First-principles data

Task: estimate the MACE-MPA-0 (machine-learned potential) result for Ga<sub>3</sub>AlP<sub>3</sub>Sb (P3m1) (on the lattice of Ga3AlAs3Sb).
Answer: isotropic shear modulus μ (Hill approximation) 31.38 GPa, Young's modulus (Voigt–Reuss–Hill average) 75.97 GPa, second-order elastic constant C<sub>11</sub> 81.00 GPa, second-order elastic constant C<sub>12</sub> 24.63 GPa, second-order elastic constant C<sub>13</sub> 19.44 GPa and second-order elastic constant C<sub>33</sub> 106.3 GPa

Task: estimate the MACE-MPA-0 (machine-learned potential) result for TiNiGeSi (Pm).
Answer: isotropic shear modulus μ (Hill approximation) 46.91 GPa and Young's modulus (Voigt–Reuss–Hill average) 123.9 GPa

Q: What does PET-OMAD-S+D3(BJ) (machine-learned potential) give for WMo<sub>3</sub>S<sub>8</sub> (P-6m2)?
A: The isotropic shear modulus μ (Hill approximation) is 51.94 GPa, the Young's modulus (Voigt–Reuss–Hill average) is 128.5 GPa, the second-order elastic constant C<sub>11</sub> is 247.2 GPa, the second-order elastic constant C<sub>12</sub> is 68.05 GPa, the second-order elastic constant C<sub>13</sub> is 21.60 GPa and the second-order elastic constant C<sub>33</sub> is 101.8 GPa.

Q: What does GFN1-xTB (tight binding) give for In5BN6 (P31m)?
A: The isotropic shear modulus μ (Hill approximation) is 41.19 GPa, the Young's modulus (Voigt–Reuss–Hill average) is 108.5 GPa, the second-order elastic constant C<sub>11</sub> is 161.3 GPa, the second-order elastic constant C<sub>12</sub> is 74.06 GPa, the second-order elastic constant C<sub>13</sub> is 62.85 GPa and the second-order elastic constant C<sub>33</sub> is 168.9 GPa.

As measured, CuCl (F-43m) has a shear modulus of 8.9 GPa, a Young's modulus of 24.8 GPa, a Poisson's ratio of 0.396 (zincblende, Hill average from single-crystal stiffnesses, ultrasonic pulse) and a longitudinal speed of sound of 3.512 km/s (zincblende, Hill average from single-crystal stiffnesses, ultrasonic pulse).
Task: estimate the PBE result for zinc-blende CuCl (F-43m).
Answer: isotropic shear modulus μ (Hill approximation) 10.35 GPa, Young's modulus (Voigt–Reuss–Hill average) 29.01 GPa, energy difference ΔE with respect to the wurtzite phase -1.24 meV per atom, Poisson's ratio from the Hill-averaged bulk and shear moduli 0.402 and v<sub>L</sub> (polycrystal) 3.924 km/s

Q: What does PET-OMAD-S (machine-learned potential) give for InGaSb2 (P3m1)?
A: The isotropic shear modulus μ (Hill approximation) is 21.16 GPa, the Young's modulus (Voigt–Reuss–Hill average) is 54.66 GPa, the second-order elastic constant C<sub>11</sub> is 71.48 GPa, the second-order elastic constant C<sub>12</sub> is 31.99 GPa, the second-order elastic constant C<sub>13</sub> is 24.28 GPa and the second-order elastic constant C<sub>33</sub> is 89.90 GPa.

Task: estimate the LDA result for AuBe (Pm-3m) (remark: doubtful).
Answer: isotropic shear modulus μ (Hill approximation) 65.48 GPa and Young's modulus (Voigt–Reuss–Hill average) 176.0 GPa

Task: estimate the PET-OMat-S (machine-learned potential) result for Au<sub>3</sub>CuNi<sub>2</sub>Sn<sub>2</sub> (Amm2).
Answer: isotropic shear modulus μ (Hill approximation) 25.82 GPa, Young's modulus (Voigt–Reuss–Hill average) 71.02 GPa, Poisson's ratio from the Hill-averaged bulk and shear moduli 0.375, v<sub>L</sub> (polycrystal) 3.258 km/s, v<sub>t</sub> (polycrystal) 1.456 km/s and elastic-constant Debye temperature T<sub>D</sub> 189.5 K

Task: estimate the MACE-MPA-0 (machine-learned potential) result for NiZnO<sub>2</sub> (P-4m2) (remark: not the ground state; doubtful: it relaxed to a cell whose proportions differ from the given one's by over 8%).
Answer: isotropic shear modulus μ (Hill approximation) 33.82 GPa, Young's modulus (Voigt–Reuss–Hill average) 93.56 GPa and largest normal-mode wavenumber at the simulation cell's Brillouin-zone center 463.9 cm-1

Task: estimate the PBEsol result for HfSe2 (I-42d) (remark: doubtful: it relaxed to a cell whose proportions differ from the given one's by over 8%).
Answer: isotropic shear modulus μ (Hill approximation) 7.91 GPa, Young's modulus (Voigt–Reuss–Hill average) 20.16 GPa, second-order elastic constant C<sub>11</sub> 21.16 GPa, second-order elastic constant C<sub>12</sub> 6.29 GPa and second-order elastic constant C<sub>13</sub> 15.15 GPa

Task: estimate the PET-MAD-S 1.6 (machine-learned potential) result for NbMoCu<sub>3</sub>Al<sub>3</sub> (Pm).
Answer: isotropic shear modulus μ (Hill approximation) 65.44 GPa, Young's modulus (Voigt–Reuss–Hill average) 169.8 GPa, Poisson's ratio from the Hill-averaged bulk and shear moduli 0.298, v<sub>L</sub> (polycrystal) 5.806 km/s, v<sub>t</sub> (polycrystal) 3.116 km/s and elastic-constant Debye temperature T<sub>D</sub> 428.0 K

Measurements on Fe (Fm-3m) find a Young's modulus of 120 GPa (austenite (fcc), 1185 K, dynamic technique), a C11 of 154 GPa (fcc, 1428 K), a C12 of 122 GPa (γ (fcc), single crystal, 1428 K, adiabatic, approximate) and a C44 of 77 GPa (γ (fcc), single crystal, 1428 K, adiabatic, approximate). Measurements on Fe (α bcc, Im-3m) find a shear modulus of 82 GPa.
Q: What does MACE-MPA-0 (machine-learned potential) give for fcc iron (remark: not the ground state)?
A: The isotropic shear modulus μ (Hill approximation) is 75.58 GPa, the Young's modulus (Voigt–Reuss–Hill average) is 162.3 GPa, the second-order elastic constant C<sub>11</sub> is 113.7 GPa, the second-order elastic constant C<sub>12</sub> is 38.24 GPa and the second-order elastic constant C<sub>44</sub> is 120.0 GPa.

Q: What does MACE-MPA-0 (machine-learned potential) give for HfVN<sub>2</sub> (P4/mmm)?
A: The isotropic shear modulus μ (Hill approximation) is 106.0 GPa, the Young's modulus (Voigt–Reuss–Hill average) is 277.1 GPa, the second-order elastic constant C<sub>11</sub> is 406.7 GPa, the second-order elastic constant C<sub>12</sub> is 177.6 GPa, the second-order elastic constant C<sub>13</sub> is 144.5 GPa and the second-order elastic constant C<sub>33</sub> is 407.0 GPa.

Experiment gives TaC (Fm-3m) a shear modulus of 216 GPa (room-temperature experiment of Brown et al. 1966) and a Young's modulus of 487 GPa (nanoindentation).
Task: estimate the PET-OMat-S (machine-learned potential) result for WC-type TaC (P-6m2).
Answer: isotropic shear modulus μ (Hill approximation) 126.7 GPa, Young's modulus (Voigt–Reuss–Hill average) 329.3 GPa, second-order elastic constant C<sub>11</sub> 469.3 GPa, second-order elastic constant C<sub>12</sub> 168.2 GPa, second-order elastic constant C<sub>13</sub> 136.6 GPa and second-order elastic constant C<sub>33</sub> 659.0 GPa

Task: estimate the PET-OMat-S (machine-learned potential) result for RuNiCu<sub>3</sub> (I4mm).
Answer: isotropic shear modulus μ (Hill approximation) 59.82 GPa, Young's modulus (Voigt–Reuss–Hill average) 161.5 GPa, second-order elastic constant C<sub>11</sub> 263.5 GPa, second-order elastic constant C<sub>12</sub> 136.6 GPa, second-order elastic constant C<sub>13</sub> 154.1 GPa and second-order elastic constant C<sub>33</sub> 209.0 GPa

Q: What does SevenNet-l3i5 (machine-learned potential) give for MgZnO<sub>2</sub> (R-3m)?
A: The isotropic shear modulus μ (Hill approximation) is 66.02 GPa, the Young's modulus (Voigt–Reuss–Hill average) is 174.3 GPa and the energy difference ΔE with respect to the Pmn21 phase is 20.13 meV per atom.

In experiments on GaP (F-43m), the shear modulus is 56.5 GPa and the Young's modulus is 139 GPa (polycrystal, 298 K).
Task: estimate the r2SCAN+rVV10 result for gallium(III) phosphide (P6<sub>3</sub>/mmc).
Answer: isotropic shear modulus μ (Hill approximation) 19.55 GPa, Young's modulus (Voigt–Reuss–Hill average) 50.93 GPa, second-order elastic constant C<sub>11</sub> 206.1 GPa, second-order elastic constant C<sub>12</sub> 97.71 GPa and second-order elastic constant C<sub>13</sub> 1.39 GPa

Measurements on SnS (Pnma) find a shear modulus of 23.11 GPa (polycrystal, 97% dense, ultrasonic speeds), a Young's modulus of 39.6 GPa (ultrasonic pulse echo), a Poisson's ratio of 0.251 (polycrystal, 97% dense, ultrasonic longitudinal and transverse speeds), a longitudinal speed of sound of 3715 m/s (ultrasonic pulse echo) and a transverse speed of sound of 1701 m/s (ultrasonic pulse echo).
Q: What does LDA give for rock-salt SnS (Fm-3m)?
A: The isotropic shear modulus μ (Hill approximation) is 37.35 GPa, the Young's modulus (Voigt–Reuss–Hill average) is 93.78 GPa, the energy difference ΔE with respect to the Pnma phase is 36.97 meV per atom, the Poisson's ratio from the Hill-averaged bulk and shear moduli is 0.255, the v<sub>L</sub> (polycrystal) is 4.581 km/s and the v<sub>t</sub> (polycrystal) is 2.626 km/s.

Q: What does PET-OMat-S (machine-learned potential) give for HfNbN<sub>2</sub> (P4/mmm)?
A: The isotropic shear modulus μ (Hill approximation) is 110.5 GPa, the Young's modulus (Voigt–Reuss–Hill average) is 291.9 GPa, the second-order elastic constant C<sub>11</sub> is 418.1 GPa, the second-order elastic constant C<sub>12</sub> is 264.4 GPa, the second-order elastic constant C<sub>13</sub> is 128.8 GPa and the second-order elastic constant C<sub>33</sub> is 562.4 GPa.

Task: estimate the PET-OMat-S (machine-learned potential) result for Ta<sub>2</sub>NbCN<sub>2</sub> (Imm2).
Answer: isotropic shear modulus μ (Hill approximation) 160.4 GPa and Young's modulus (Voigt–Reuss–Hill average) 405.0 GPa

Q: What does SevenNet-l3i5 (machine-learned potential) give for WMo<sub>3</sub>Si<sub>8</sub> (C2/m)?
A: The isotropic shear modulus μ (Hill approximation) is 94.90 GPa, the Young's modulus (Voigt–Reuss–Hill average) is 246.8 GPa, the Poisson's ratio from the Hill-averaged bulk and shear moduli is 0.301, the v<sub>L</sub> (polycrystal) is 6.861 km/s, the v<sub>t</sub> (polycrystal) is 3.663 km/s and the elastic-constant Debye temperature T<sub>D</sub> is 510.1 K.

Task: estimate the PET-OMat-S (machine-learned potential) result for Ni<sub>4</sub>SiV<sub>3</sub> (Pm).
Answer: isotropic shear modulus μ (Hill approximation) 50.40 GPa, Young's modulus (Voigt–Reuss–Hill average) 138.9 GPa, Poisson's ratio from the Hill-averaged bulk and shear moduli 0.379, v<sub>L</sub> (polycrystal) 5.946 km/s, v<sub>t</sub> (polycrystal) 2.629 km/s and elastic-constant Debye temperature T<sub>D</sub> 387.7 K

Q: What does PET-MAD-S 1.6 (machine-learned potential) give for AlVGe2 (R3m)?
A: The isotropic shear modulus μ (Hill approximation) is 10.54 GPa, the Young's modulus (Voigt–Reuss–Hill average) is 30.00 GPa, the second-order elastic constant C<sub>11</sub> is 101.9 GPa, the second-order elastic constant C<sub>12</sub> is 82.51 GPa, the second-order elastic constant C<sub>13</sub> is 29.42 GPa and the second-order elastic constant C<sub>33</sub> is 109.0 GPa.

Measurements on Cu2O (Pn-3m) find a shear modulus of 10.3 GPa (Cu2O type, 293 K, Hill average from single-crystal elastic constants, ultrasonic pulse), a Young's modulus of 30.12 GPa (cuprite, 293 K) and a C44 of 13.6 GPa (cuprite, 293 K).
Task: estimate the PBEsol result for cuprite copper(I) oxide.
Answer: isotropic shear modulus μ (Hill approximation) 5.67 GPa, Young's modulus (Voigt–Reuss–Hill average) 16.75 GPa and second-order elastic constant C<sub>44</sub> 4.71 GPa